Computed values

Formula & Space group & System & Theory & Remark & Mean atomic volume [Å^3/atom] & lab value \\
\hline
monoclinic Al$_{12}$MoNb$_{2}$ & No. 8 & +0.5% [010] uniaxial strain & PET-OMat-S (machine-learned potential) & - & 16.8 & - \\
SrAs & C2/m & - & DFT (PBEsol) & - & 32.3 & - \\
rhombohedral VSb$_{2}$S$_{6}$ & No. 146 & - & rev-vdW-DF2 & - & 22.8 & - \\
cubic BaSiCl$_{6}$ & No. 225 & - & DFT (PBEsol) & - & 35.2 & - \\
cubic RuGdNaH$_{6}$ & No. 216 & - & SCAN+rVV10 & - & 9.5 & - \\
orthorhombic RhTa$_{5}$ & No. 65 & - & BEEF-vdW & - & 17.5 & - \\
hexagonal VO & No. 186 & - & N12 & - & 9.9 & VO (Fm-3m): volume = 8.74 Å³/atom (diffraction) \\
trigonal Al$_{3}$Sr$_{3}$Si$_{2}$SbO$_{14}$ & No. 150 & +1.5% isotropic strain within the (0001) plane & r2SCAN meta-GGA & - & 13.0 & - \\
PdGe4 & Ccce & - & MACE-MPA-0 (machine-learned potential) & doubtful: it relaxed to a cell whose proportions differ from the given one's by over 8% & 18.3 & - \\
cubic ordered RbMg$_{0.5}$Cd$_{0.5}$F$_{3}$ & No. 225 & - & PET-MAD-S 1.6 (machine-learned potential) & - & 15.1 & - \\
tetragonal PtVHf$_{2}$ & No. 123 & - & r2SCAN meta-GGA & - & 17.7 & - \\
orthorhombic ordered Sn$_{0.75}$Ge$_{0.25}$Te & No. 69 & - & GAM & - & 34.8 & - \\
tetragonal ordered BeGe$_{0.5}$Si$_{0.5}$Bi$_{2}$ & No. 82 & - & PET-OMat-S (machine-learned potential) & - & 28.6 & - \\
orthorhombic CuNiY & No. 51 & +1% isotropic strain within the (100) plane & SevenNet-0 (machine-learned potential) & doubtful: it relaxed to a cell whose proportions differ from the given one's by over 8% & 17.6 & - \\
monoclinic RuTiZrHfN$_{4}$ & No. 10 & +4.5% isotropic strain within the (001) plane & r2SCAN meta-GGA & - & 11.3 & - \\
PbSiO3 & Pm-3m & - & GAM & - & 10.7 & PbSiO3 (P2/c): volume = 14.79 Å³/atom (diffraction) \\
cubic Co$_{6}$Hf$_{2}$B & No. 225 & - & r2SCAN meta-GGA & - & 11.6 & - \\
monoclinic PNO$_{2}$F$_{6}$ & No. 12 & +2% isotropic strain within the (001) plane & HSE06+D3 & - & 12.5 & - \\
tetragonal Lu$_{2}$Ca$_{2}$O$_{5}$ & No. 123 & - & SOGGA & - & 15.0 & - \\
B6P & R-3m & - & optB88-vdW & - & 8.7 & - \\
Fe5Pt4Ni & Pmmm & +1.2% biaxial strain in the (001) plane & MACE-MPA-0 (machine-learned potential) & - & 13.8 & - \\
In4NP2As & P3m1 & - & DFT (PBEsol) & - & 23.4 & - \\
K2TcF6 & P-3m1 & - & r2SCAN meta-GGA & - & 14.5 & volume = 14.91 Å³/atom (213 K, diffraction) \\
trigonal Hg$_{3}$SSe$_{2}$ & No. 156 & +2% [0001] uniaxial strain & Stillinger-Weber (force field) & - & 27.3 & - \\
cubic SnIn$_{4}$Se$_{4}$ & No. 205 & - & DFT (PBEsol) & - & 28.7 & - \\
tetragonal ordered LiMg$_{0.5}$Cd$_{0.5}$P & No. 115 & - & DFT (PBEsol) & - & 18.0 & - \\
orthorhombic ordered Mg$_{0.25}$Cd$_{0.25}$Hg$_{0.5}$Se & No. 25 & - & r2SCAN meta-GGA & - & 28.6 & - \\
V3B4 & Immm & at 4 GPa & r2SCAN-L & - & 8.4 & V3B4 (Immm) at ambient pressure: volume = 8.62 Å³/atom (295 K, diffraction) \\
triclinic C$_{4}$H$_{8}$N$_{10}$O$_{8}$ & No. 2 & - & HSE06+D3(BJ) & - & 9.8 & volume = 9.79 Å³/atom (296 K, diffraction) \\
trigonal PbMg$_{4}$SiO$_{8}$ & No. 156 & - & MACE-MPA-0+D3(BJ) (machine-learned potential) & - & 11.7 & - \\
monoclinic Sc$_{4}$As$_{2}$Se$_{3}$ & No. 12 & +1.5% [010] uniaxial strain & SG4 & - & 22.1 & - \\
trigonal Sn$_{3}$S$_{2}$Se$_{4}$ & No. 156 & - & r2SCAN+D3(BJ) & - & 25.2 & - \\